PET-MAD-S 1.6 (machine-learned potential) run on AgTlTe2 (I-42d) finished: volume = 35.1 Å³ per atom [measured: AgTlTe2 (I-4m2): volume = 29.23 Å³/atom (diffraction)]
SCAN run on B2 RuV, 16 GPa finished: density of states within about 0.2 eV of the Fermi level = 1.380 states/eV per atom, mean Fermi velocity = 3.605 10⁵ m/s
PBEsol+DMFT run on CrPdPtRh (P4mm), (100) in-plane biaxial strain of -3% finished: largest lasting moment of a d shell in the paramagnet = 0.991 μB, largest instantaneous moment of a d shell = 2.345 μB, mass enhancement of the quasiparticles = 1.545
PBEsol+DMFT run on MnIn12 (Im-3), at 1 GPa finished: calculated band gap = 0.00 eV
PBEsol run on Mn₃Ni (I4/mmm) finished: density of states within about 0.2 eV of the Fermi level = 0.891 states/eV per atom, spin polarisation near the Fermi level = 16.25 %, largest spin moment on one atom = 1.747 μB
r2SCAN+rVV10 run on GeMnO₂ (Cmc2₁) finished: largest spin moment on one atom = 4.375 μB
MEAM (force field) run on Fe3Ni2 (P4/mmm) finished: volume = 11.6 Å³ per atom
r2SCAN+D3(BJ) run on Sn2S3Se (P3m1), +3% biaxial strain in the (0001) plane finished: volume = 24.6 Å³ per atom
MACE-MPA-0 (machine-learned potential) run on PdY₈ (P6̄2m), (0001) in-plane biaxial strain of -0.8% finished: energy relative to the unstrained cell = 0.985 meV/atom, mean in-plane stress, positive in tension = -0.655 GPa
r2SCAN run on NbNiSi (Imma) finished: density = 7.664 g/cm³, mean distance to the nearest neighbour = 2.511 Å, lattice constant a = 4.773 Å, lattice constant b = 4.891 Å, lattice constant c = 6.672 Å, shortest distance from Ni to another atom = 2.386 Å
PBEsol run on As₂Sc₃Se (C2/c) finished: density of states within about 0.4 eV of the Fermi level = 0.330 states/eV per atom, energy relative to the Immm order = -0.266 meV/atom
QSGW run on Ca3YNP2 (Immm) finished: calculated smallest direct gap = 2.174 eV
PBEsol run on FeLa₂LiO₆ (R3̄), (112̄0) in-plane biaxial strain of -2% (remark: not the ground state) finished: volume = 10.7 Å³ per atom
MACE-MPA-0 (machine-learned potential) run on ScAl4N5 (Immm), -2.4% biaxial strain in the (001) plane finished: energy relative to the unstrained cell = 17.55 meV/atom, mean in-plane stress, positive in tension = -13.37 GPa
HSE12 run on BaFe₄O₇ (P6₃/m), +2.25% uniaxial strain parallel to [11̄00] (remark: not the ground state) finished: net moment = 1.67 μB per atom
EAM (force field) run on Ag₃CoNi₂Pt₆ (Pm) finished: bulk modulus = 193 GPa
r2SCAN run on Ag₅Al₉Pd (R3), (101̄0) in-plane biaxial strain of +1.2% finished: density of states within about 0.4 eV of the Fermi level = 0.257 states/eV per atom, energy relative to the unstrained cell = 2.748 meV/atom, mean in-plane stress, positive in tension = 2.019 GPa
r2SCAN run on BiCuSn (P4̄3m) finished: density = 8.916 g/cm³, mean distance to the nearest neighbour = 2.815 Å, lattice constant a = 6.630 Å, mean distance from the Cu site to its 8 nearest neighbours = 2.874 Å
LDA run on Sr4InSi3 (Pmm2) finished: calculated band gap = 0.00 eV
PET-MAD-S 1.6 (machine-learned potential) run on Be₄CdTe₅ (P3m1) finished: lowest optical phonon at the zone centre (negative if imaginary) = 20.17 cm⁻¹
HSE06 run on Co₅Si₃U (P4/mmm), (001) in-plane biaxial strain of +2.25% finished: density of states within about 0.2 eV of the Fermi level = 0.356 states/eV per atom, spin polarisation near the Fermi level = -0.73 %, largest spin moment on one atom = 2.086 μB
r2SCAN run on Ni₃Zr₅ (P4/mmm) finished: volume = 18.0 Å³ per atom
PBEsol run on AlGaNb₆ (P4̄m2) finished: volume = 16.9 Å³ per atom
r2SCAN run on Co₂NiSi₄Ti (Pm) finished: density of states within about 0.2 eV of the Fermi level = 0.492 states/eV per atom
MACE-MPA-0 (machine-learned potential) run on Mn3Cr3Ge2 (R32) finished: volume = 12.4 Å³ per atom
PBEsol run on GaN₆Sc₂Y₃ (Pmm2) finished: volume = 12.5 Å³ per atom
MGGAC run on MnNiZn₆ (I4/mmm) finished: net moment = 0.00 μB per atom
HSE12 run on La2ZrN2Se2 (I4/mmm) finished: calculated smallest direct gap = 1.890 eV
HSE12+SOC run on Au2NiSn (R3m) finished: volume = 18.0 Å³ per atom
optPBE-vdW run on C₂N₂S₃ (Pnma), 8 GPa finished: mean electron mass = 0.67 electron masses
PBEsol run on Mg₆SSe₆Sn (R3m) finished: elastic constant C33 = 118.5 GPa, elastic constant C44 = 44.67 GPa, Poisson's ratio (Hill average) = 0.243, longitudinal speed of sound in a polycrystal = 5.179 km/s, transverse speed of sound in a polycrystal = 3.017 km/s, elastic Debye temperature = 362.6 K
HSE06@PBE run on Hf3ZrO8 (I-42m), -1% biaxial strain in the (001) plane finished: calculated band gap = 6.48 eV